According to HSE06, the ScSr2O3Cl(100) surface (space group P4/nmm) (6.1 Å film) has a theoretical band gap of 3.58 eV.
At the PBEsol+DMFT level, AlTi4N2O (space group Amm2) shows a theoretical band gap of 0.00 eV.
At the HSE06 level, Mg3Ga (space group Pm-3m) shows a theoretical band gap of 0.00 eV.
At the r²SCAN level, the Ca2Ge3O8(110) surface (space group C2/m) (15.4 Å film) shows a theoretical band gap of 3.75 eV.
At the HSE12 level, the (11-20) surface of FeCo5Pd2 (space group P3m1) (3.8 Å film) shows a theoretical band gap of 0.00 eV.
At the TASK level, NaSbSeS (space group P2/m) shows a theoretical band gap of 1.59 eV.
According to DSH, rhombohedral TiCdO3 has a theoretical band gap of 5.36 eV. In the lab, TiCdO3 (R-3) shows a band gap of 4.03 eV (film, 174.85 nm, UV-Vis transmission).
At the AM05 level, CuAl2O4 (space group Fd-3m) shows a theoretical band gap of 0.00 eV.
At the HISS level, the InPt2Gd(10-10) surface (space group P6_3/mmc) (3.9 Å film) shows a theoretical band gap of 0.00 eV.
According to OFR2, Ni3Pt2Co3 (space group Pmmm) has a theoretical band gap of 0.00 eV.
At the LDA level, the ordered W0.5Mo0.5(111) surface (space group Fd-3m) (10.9 Å film) shows a theoretical band gap of 0.00 eV.
At the HSE06 level, TaKO3 (space group R-3) shows a theoretical band gap of 6.21 eV. When TaKO3 (cubic perovskite, Pm-3m) is measured, the band gap is 3.62 eV (286 K, second of two analyses of same data, Faraday effect).